Calculated properties

Task: estimate the r²SCAN+rVV10 result for C₉H₃Cl₄NO₂ (space group No. 19).
Answer: mean Bader basin volume (C) 8.3 Å³, mean Bader basin volume (H) 5.6 Å³, mean Bader basin volume (O) 17.6 Å³, mean Bader basin volume (N) 15.4 Å³ and mean Bader basin volume (Cl) 29.4 Å³

Q: What does r²SCAN+rVV10 give for C₁₀H₁₆Cl₂N₄ (space group No. 15)?
A: The distance to the next valence band is 0.00 eV.

Task: estimate the r²SCAN+U result for O₉Sr₃Ti₂V (space group No. 12).
Answer: mean Bader basin volume (Sr) 15.4 Å³, mean Bader basin volume (Ti) 6.6 Å³, mean Bader basin volume (V) 6.7 Å³ and mean Bader basin volume (O) 12.4 Å³

Q: What does GW (G0W0@r²SCAN) give for sodium triniobate (NaNb₃O₈) (space group No. 72)?
A: The computed band gap is 3.88 eV.

Task: estimate the r²SCAN shifted to the HSE06 gap result for O₁₃S₂Te₂Yb₂ (space group No. 2).
Answer: refractive index at 589 nm (nearly perpendicular to the ac plane) 1.68, refractive index at 589 nm (at 15° from a) 1.73 and refractive index at 589 nm (at 13° from c) 1.74

Task: estimate the DFT-r2SCAN result for CuPd₃Zn₂ (space group No. 65).
Answer: states at the Fermi level 0.30 per eV per atom

Q: What does r²SCAN+rVV10 give for ZnAu2(CN)8·8H2O (space group P-1)?
A: The volume is 11.8 Å³/atom.
As measured, it has a volume of 12.58 Å³/atom (293 K, diffraction).

Q: What does r²SCAN+rVV10 give for HSSeU (space group No. 160)?
A: The volume is 19.7 Å³/atom.

Task: estimate the DFT-r2SCAN result for Ca4CuIn (space group C2/c).
Answer: mean Bader basin volume (Ca) 19.0 Å³, mean Bader basin volume (Cu) 39.6 Å³ and mean Bader basin volume (In) 68.6 Å³

Q: What does r²SCAN+rVV10 shifted to the HSE06 gap give for CdCl₆Cs₂Hg (space group No. 225)?
A: The direct absorption at 589 nm is 0.00 per μm and the efficiency of an ideal solar cell 0.5 μm thick by direct absorption is 4.3 %.

Task: estimate the DFT-r2SCAN result for silinaite (NaLiSi₂O₅·2H₂O).
Answer: elastic constant (C46) -12.7 GPa

Task: estimate the r²SCAN + spin-orbit coupling result for FeGa₂NiPt₄ (space group No. 123).
Answer: magnetic anisotropy constant 6.65 MJ/m³, magnetic anisotropy energy 2.3 meV per magnetic atom, magnetic anisotropy field 60 T, magnetic hardness parameter 10.43, bound on the energy product 15 kJ/m³ and spin magnetisation 0.28 T